Simulation summary

Within r²SCAN, 2H-ZnSe is found to have a melting temperature T_m of 1615 K. Experimentally, it has a melting point of 1793 K (handbook value).

tetragonal AgGaS₂ was studied in r²SCAN, where its melting temperature T_m equals 1279 K. Experiment gives it a melting point of 1313 K.

tiemannite (HgSe) was studied in r²SCAN, where its melting temperature T_m equals 882.3 K. Experiment gives it a melting point of 799 °C.

Within r²SCAN, TlBiSe2 (space group R-3m) is found to have a melting temperature T_m of 1007 K. As measured, it has a melting point of 993 K.